Calculated properties

- tantalum digermanide in P3212, substitutional lead impurity at the germanium site (PbGe), sublattice concentration 1/18: SevenNet-0 (machine-learned potential) substitution energy 1.93 eV
- ordered Mg0.125Zn0.875O in Cm, neutral vacancy on the zinc sublattice (VZn) (site 5 of 7), 32 atoms per supercell: PBEsol (remark: doubtful: the moment doesn't fit the electron count, so bands are partly filled on this k-mesh) net spin moment of the cell 1.703 μB, largest spin moment on one atom 0.342 μB
- Ca3Cu4Si2 (010) surface in C2/m, film 8.0 angstroms in thickness: AM05 (remark: doubtful: it includes the strain energy of another functional's geometry) surface energy 1.28 J/m²
- CoHf2V3 in R-3m, neutral interstitial boron atom (B_i), 24 atoms per supercell: rev-vdW-DF2 density of states within about 0.4 eV of the Fermi level 1.006 states/eV per atom
- Br3Cs4Cu in Cmmm: PET-MAD-S 1.6 (machine-learned potential) energy of formation -1.45 eV per atom
- Cd6S7Zn in I-4m2, neutral vacancy on the sulfur sublattice (VS) (site 1 of 4), 28-atom supercell, referenced to the pure elements: MACE-MPA-0 (machine-learned potential) defect formation energy 2.48 eV
- ordered Sn0.1Ge0.3Si0.6 in R3m, substitutional phosphorus impurity at the silicon site (PSi) (site 6 of 6), sublattice concentration 1/42: MACE-MPA-0 (machine-learned potential) (remark: doubtful) substitution energy 0.11 eV
- Cd3PbSe2SnTe3 in C2: PBEsol calculated band gap 0.00 eV
- C54 titanium digermanide (110) surface, film 8.6 angstroms in thickness: HSE12 work function 3.89 eV
- GeMn3 (311) surface in Pm-3m, film 6.5 angstroms in thickness: PET-OMat-S (machine-learned potential) surface energy 2.07 J/m²
- chalcopyrite magnesium silicon phosphide, substitutional cobalt impurity at the magnesium site (CoMg), sublattice concentration 1/16: PBEsol net spin moment of the cell 3 μB, largest spin moment on one atom 1.811 μB
- CdF2 in P42/mnm, (110) surface, 10.8 Å film: HSEsol+SOC ionization potential 9.27 eV [experiment: CdF2 (Fm-3m): ionisation energy 11.7 eV (photoemission threshold, UPS)]
- Ca3Ni8Y in Cm, neutral antisite calcium on the nickel sublattice (CaNi) (site 2 of 4), 36 atoms per supercell: SOGGA density of states within about 0.4 eV of the Fermi level 0.798 states/eV per atom
- AuPt (100) surface in Cmmm, film 6.9 angstroms in thickness: HSE06 (remark: doubtful: it includes the strain energy of another functional's geometry) surface energy 1.71 J/m²
- beta-vanadium(V) oxide in P21/m, substitutional iridium impurity at the vanadium site (Ir_V) (4-fold site), sublattice concentration 1/8: HISS calculated widest gap near the Fermi level 2.120 eV, calculated gap between filled and empty levels 2.120 eV, net spin moment of the cell 2 μB, largest spin moment on one atom 0.893 μB [experiment: undoped V2O5 (orthorhombic layered (Pmmn)): optical gap 2.3 eV (single crystal, 300 K, transmission EELS)]
- Ag2CeK2S4 in C2/m: PBEsol (remark: doubtful) hole mass (harmonic mean over directions) 1.062 m_e
- Al2O4Sn in Ama2, neutral antisite tin on the aluminum sublattice (SnAl), 42 atoms per supercell: rMS-RPBEl (remark: doubtful) calculated widest gap near the Fermi level 1.423 eV
- AgF5Rh in C2/c, neutral vacancy on the fluorine sublattice (VF) (site 1 of 3), 28-atom supercell, referenced to the pure elements: BLYP (remark: doubtful: it includes the strain energy of another functional's geometry) defect formation energy 2.94 eV
- Bi8Te3 in C2/m: HSE03 calculated gap between filled and empty levels 0.050 eV
- ordered W0.375Mo0.625 in Pmm2, substitutional chromium impurity at the molybdenum site (CrMo) (site 4 of 5), 20% Cr substitution: vdW-DF density of states within about 0.4 eV of the Fermi level 0.654 states/eV per atom
- CoWP2 in P63/mmc, (11-20) surface, 4.9 Å film: r²SCAN work function 4.94 eV
- Au4Cu4In (100) surface in I4/m, film 4.0 angstroms in thickness: HSE06 (remark: doubtful) work function 4.76 eV
- TiCo4Cu in F-43m, Zn substituting for Cu, 1 in 4: PBEsol (remark: doubtful) net spin moment of the cell 14.57 μB
- GaMgSc (001) surface in Pnma, film 8.3 angstroms in thickness: r²SCAN density of states within about 0.2 eV of the Fermi level 0.989 states/eV per atom